niobium tin carbide MAX phase by PBEsol → density 8.446 g/cm³, mean distance to the nearest neighbour 2.380 Å, lattice constant a 3.233 Å, lattice constant c 13.75 Å, mean distance from the Sn site to its 6 nearest neighbours 2.963 Å; vs experiment: density = 8.4 g/cm³, a = 3.245, c = 13.77 Å (hexagonal H-phase (Cr2AlC type, MAX phase), ceramic, powder X-ray diffraction)
cubic potassium bismuthide by GW (G0W0@PBEsol) → theoretical band gap 0.7 eV
AgCuAl2 in P-6m2 by PET-OMAD-S (machine-learned potential) → elastic constant C44 29.88 GPa, Poisson's ratio (Hill average) 0.359, longitudinal speed of sound in a polycrystal 4.835 km/s, transverse speed of sound in a polycrystal 2.269 km/s, elastic Debye temperature 310.1 K
antifluorite sodium sulfide in No. 225, (110) plane strained biaxially by +3% by PBEsol → density 1.816 g/cm³, mean distance to the nearest neighbour 2.820 Å, shortest distance from S to its first shell of neighbours 2.820 Å, longest distance from S to its first shell of neighbours 2.885 Å, strain normal to the (110) plane -1.892 %; vs experiment: unstrained Na2S (Fm-3m): density = 1.86 g/cm³ (printed as specific gravity)
wurtzite aluminum nitride in No. 186, under an applied pressure of 8 GPa by PBEsol → shear modulus (Hill average) 120.4 GPa, Young's modulus (Hill average) 307.9 GPa, elastic constant C11 412.5 GPa, elastic constant C12 168.8 GPa, elastic constant C13 137.6 GPa; vs experiment: AlN (P63mc) at ambient pressure: shear modulus = 126 GPa (ceramic, hot-pressed), C12 = 149 GPa, C13 = 99 GPa; AlN (hexagonal, P63mc) at ambient pressure: Young's modulus = 345 GPa; AlN (wurtzite, P63mc) at ambient pressure: C11 = 410 GPa (300 K)
TiSi₂C₃ in No. 119 by PBEsol (remark: doubtful) → electron effective mass 0.30 electron masses
rock-salt titanium carbide by PBEsol → Poisson's ratio (Hill average) 0.215, longitudinal speed of sound in a polycrystal 10.18 km/s, transverse speed of sound in a polycrystal 6.133 km/s, elastic Debye temperature 940.7 K, mean Fermi velocity 5.643 10⁵ m/s; vs experiment: Poisson's ratio = 0.19 (bulk value), longitudinal speed of sound = 10.03 km/s (298 K), transverse speed of sound = 6.1 km/s (ceramic, 96% dense, pulse-echo ultrasonic), Debye temperature = 940 K (from elastic constants)
silver sulfide in No. 224 by SCAN → theoretical band gap 1.9 eV; vs experiment: Ag2S (P21/c): band gap = 1.1 eV (approximate)
cadmium chloride in No. 166, uniaxial [112̄0] strain of +2.4% by HSE06@PBE → theoretical smallest direct gap 4.813 eV; vs experiment: unstrained CdCl2 (R-3m): band gap = 6.4 eV (single crystal, near-normal-incidence reflectance)
MgTe in Fm-3m by PBEsol → theoretical smallest direct gap 2.248 eV; vs experiment: MgTe (F-43m): band gap = 3.5 eV (quoted in the Experimental column of Table 1)
HfSiC₂ in No. 115, uniaxial [100] strain of -2% by PBEsol (remark: without LO-TO splitting) → highest zone-center phonon 758 cm⁻¹
Cd₂MgS₃ in No. 119 by LDA (remark: doubtful: it includes the strain energy of another functional's geometry) → formation energy -1.0 eV per atom